DFT results

When cubic O3SrTi (space group #221) (under biaxial strain of -1.6% in the (001) plane) is calculated with GW (G₀W₀@PBE), the theoretical band gap is 3.4 eV. When unstrained O3SrTi (cubic perovskite, Pm-3m) is measured, the band gap is 3.2 eV.
We ran GGA-PBE on Si2GeSn (space group P3m1) (-0.75% uniaxial strain along [1-100]) and found that its density of states within about 0.2 eV of the Fermi level is 0.112 states/eV per atom.
We ran r²SCAN on G-phase Ge7Ni16Ti6 (under biaxial strain of +1.2% in the (110) plane) and found that its density of states within about 0.4 eV of the Fermi level is 0.657 states/eV per atom.
When antifluorite Rb2S (space group #225) is calculated with SevenNet-0 (machine-learned potential), the volume is 40 Å³ per atom. Measurements on it find a volume of 37.31 Å³/atom (diffraction).